Simulation summary

| Crystal | Space group | System | Theory | Remark | Result | experimental value |
|---|---|---|---|---|---|---|
| Al1 In4 P4 Sb1 | No. 44 | - | HSE06 | - | computed minimum vertical band gap 1.002 eV | - |
| Pt1 S3 Se1 Ti1 | No. 156 | - | rVV10 | - | frequency of the lowest Γ-point optical mode (negative values denote imaginary frequencies) 34.59 1/cm | - |
| elemental sulfur (S) | No. 67 | at 8 GPa | TM | - | computed band gap 0.56 eV | S (orthorhombic, Fddd) at ambient pressure: band gap 2.6 eV |
| Cu1 Rh2 Zr1 | No. 225 | on the lattice of NbRh2Cu | HSE06 | - | density of electronic states g(E) within roughly 0.2 eV on either side of the Fermi level 0.486 states/eV per atom; mean magnitude of the group velocity on the Fermi surface 5.074 10⁵ m/s | - |
| InAl3O6 | R-3 | - | PET-MAD-S 1.6 (machine-learned potential) | - | polycrystalline shear modulus in the Voigt-Reuss-Hill approximation 114.8 GPa; polycrystalline Young's modulus (Hill) 287.7 GPa; elastic stiffness c11 431.2 GPa; elastic stiffness c12 145.1 GPa; elastic stiffness c13 76.76 GPa; elastic stiffness c33 324.8 GPa | - |
| Pt4 S2 Se5 Te1 | No. 156 | +0.5% biaxial strain in the (0001) plane | r2SCAN+D3(BJ) | - | density of electronic states g(E) within roughly 0.4 eV on either side of the Fermi level 0.252 states/eV per atom; strain energy E_s 0.543 meV per atom; avg. in-plane stress (+ = tension) 0.860 GPa | - |
| Ag2 Mg1 Zn3 | No. 191 | - | PET-OMat-S (machine-learned potential) | - | incompressibility 74 GPa | - |
| CsRbBr2F2 | I4mm | - | optPBE-vdW | - | CBM effective mass 1.34 m_e | - |
| Rh3Pt3Au2Zn4 | I4/mmm | -2.4% uniaxial strain along [001], other dimensions held | HSE06 | - | density of electronic states g(E) within roughly 0.4 eV on either side of the Fermi level 0.442 states/eV per atom; strain energy E_s 6.129 meV per atom; applied uniaxial stress (σ > 0 for tension) -5.558 GPa | - |
| P2 Zn1 Zr6 | No. 189 | - | WC | doubtful: it includes the strain energy of another functional's geometry | ΔH_f -0.80 eV per atom | - |
| Al2 Ga1 N4 Sc1 | No. 156 | - | PET-OMat-S (machine-learned potential) | - | average volume per atom 11.9 Å^3/atom | - |
| Cd1 Te5 Zn4 | No. 44 | - | Stillinger-Weber (force field) | without LO-TO splitting | top zone-centre optical mode 276 1/cm | - |
| Ag1 Cu2 Hf3 | No. 35 | - | PET-MAD-S 1.6 (machine-learned potential) | - | polycrystalline shear modulus in the Voigt-Reuss-Hill approximation 49.68 GPa; polycrystalline Young's modulus (Hill) 131.0 GPa; largest normal-mode wavenumber at the simulation cell's Brillouin-zone center 178.1 1/cm; mixing enthalpy with respect to P4/nmm HfCu and P4/nmm HfAg 23.45 meV per atom; Hill-averaged Poisson ratio 0.319; v_L (polycrystal) 3.929 km/s | - |
| Sm2 Y1 Zn1 | No. 99 | on the lattice of MgSm2Y | PBEsol+SOC | - | total magnetic moment per atom 3.31 Bohr magnetons per atom | - |
| IrIn2 | P-62m | - | r2SCAN | - | density of electronic states g(E) within roughly 0.2 eV on either side of the Fermi level 0.349 states/eV per atom | - |
| AgTeO | P1 | -1% biaxial strain in the (001) plane | PBEsol | doubtful | direction-averaged optical dielectric constant 11.51; isotropically averaged refractive index n(λ → ∞) 3.393 | - |
| P5 Ta3 | No. 63 | +3% biaxial strain in the (010) plane | TM | doubtful: this method may have relaxed the cell to another structure than the given one | density of electronic states g(E) within roughly 0.4 eV on either side of the Fermi level 0.409 states/eV per atom; strain energy E_s 0.627 meV per atom; avg. in-plane stress (+ = tension) 3.311 GPa | - |
| MgCdO2 | R3m | at 2 GPa | HSE06 | - | computed minimum vertical band gap 2.191 eV | - |
| CaHgI2 | R-3m | - | PBEsol | - | CBM effective mass 0.85 m_e | - |
| ZnAl2Se4 | I-42m | +2% biaxial strain in the (110) plane | HSE06 | - | computed band gap 2.79 eV | unstrained ZnAl2Se4 (I-4): band gap 3.52 eV (13 K, optical energy gap) |
| C1 N3 Zr4 | No. 6 | - | r2SCAN | - | density of electronic states g(E) within roughly 0.2 eV on either side of the Fermi level 0.364 states/eV per atom | - |
| Ge2 O8 Si1 Sn1 | No. 71 | - | r2SCAN | - | incompressibility 241 GPa | - |
| Sr2PdAl2Ga | P-6m2 | - | LDA | - | average volume per atom 24.3 Å^3/atom | - |
| TiFe2Co2Au | Imm2 | - | EAM (force field) | - | polycrystalline shear modulus in the Voigt-Reuss-Hill approximation 69.94 GPa; polycrystalline Young's modulus (Hill) 186.0 GPa; largest normal-mode wavenumber at the simulation cell's Brillouin-zone center 418.6 1/cm; mixing enthalpy with respect to F-43m TiCo4Au and F-43m TiFe4Au -7.169 meV per atom; Hill-averaged Poisson ratio 0.330; v_L (polycrystal) 5.263 km/s | - |
| Mg6ZnGa | Pm-3 | - | N12-SX | - | average volume per atom 20.1 Å^3/atom | - |
| Ti1 Zn1 | No. 51 | on the lattice of TiAl | r2SCAN | - | mean distance to the closest neighbouring atom 2.776 Å; mean bond length between the Zn site and its 12 nearest neighbours 2.829 Å | - |
| Al1 F6 Li2 | No. 164 | - | HSE06 | - | density of electronic states g(E) within roughly 0.2 eV on either side of the Fermi level 0.534 states/eV per atom; elastic stiffness c11 54.79 GPa; elastic stiffness c12 36.08 GPa; elastic stiffness c13 -0.38 GPa; elastic stiffness c33 0.21 GPa; elastic stiffness c44 -0.43 GPa | - |
| Au1 Ge3 Sr1 | No. 107 | on the lattice of SrAuSn3 | PBEsol | - | computed band gap 0.00 eV | - |
| MgRhAgGa | F-43m | - | PBEsol | - | frequency of the lowest Γ-point optical mode (negative values denote imaginary frequencies) 114.7 1/cm; electron-phonon coupling constant λ 0.494; electron mean free path at room temperature 9.041 nm | - |
| Cd2 K1 Mg2 Sb3 | No. 166 | - | HSE06 | - | CBM effective mass 0.13 m_e | - |
| Cd3 Mg2 Se2 Te4 Zn1 | No. 5 | - | PBEsol | - | v_L (polycrystal) 3.555 km/s; shear sound speed (polycrystalline) 1.730 km/s; elastic Debye temperature θ_D 185.2 K | - |
| Ag2GeTe3 | Cmc21 | - | r2SCAN | without LO-TO splitting | top zone-centre optical mode 232 1/cm | - |